K<sub>2</sub>PdBr<sub>4</sub> (P4/mmm, No. 123), +3% [001] uniaxial strain
functional: r2SCAN
volume per atom: 34.6 Å³/atom
measured: unstrained K2PdBr4 (P4/mmm): volume = 33.79 Å³/atom (diffraction)

B3 BeTe, at 0.5 GPa
functional: GFN1-xTB (tight binding)
volume per atom: 21.3 Å³/atom

zinc-blende InP (F-43m), at 8 GPa
functional: PET-MAD-S 1.6 (machine-learned potential)
volume per atom: 23.3 Å³/atom
measured: InP (F-43m) at ambient pressure: volume = 25.27 Å³/atom (diffraction)

LaAuGe (P6<sub>3</sub>mc, No. 186), under biaxial strain of +0.75% in the (0001) plane
functional: r²SCAN+SOC
volume per atom: 23.9 Å³/atom
measured: unstrained LaAuGe (P63mc): volume = 23.45 Å³/atom (diffraction)

rock-salt ScAs
functional: r2SCAN
volume per atom: 20.6 Å³/atom
measured: volume = 20.39 Å³/atom (diffraction)

Pb4SeS3 (Pm-3m)
functional: PET-OMAD-S (machine-learned potential)
volume per atom: 26.4 Å³/atom

KMgBi (P4/nmm, No. 129)
functional: revTPSS
volume per atom: 34.1 Å³/atom

D019 Ti3Ga (P63/mmc)
functional: PBEsol
volume per atom: 15.7 Å³/atom
measured: volume = 16.54 Å³/atom (diffraction)

W, under biaxial strain of -1% in the (111) plane
functional: MACE-MPA-0 (machine-learned potential)
volume per atom: 15.8 Å³/atom
measured: unstrained W (Im-3m): volume = 15.85 Å³/atom (diffraction)

ringwoodite (Mg<sub>2</sub>SiO<sub>4</sub>), under biaxial strain of +0.8% in the (001) plane
functional: PET-MAD-S 1.6 (machine-learned potential)
volume per atom: 9.5 Å³/atom
measured: unstrained Mg2SiO4 (Fd-3m): volume = 9.36 Å³/atom (diffraction)

Ru<sub>2</sub>GeSi (P4/mmm, No. 123)
functional: MACE-MPA-0 (machine-learned potential)
volume per atom: 13.2 Å³/atom

Al<sub>4</sub>Sb<sub>3</sub>P (P-43m, No. 215)
functional: PET-MAD-S 1.6+D3(BJ) (machine-learned potential)
volume per atom: 26.6 Å³/atom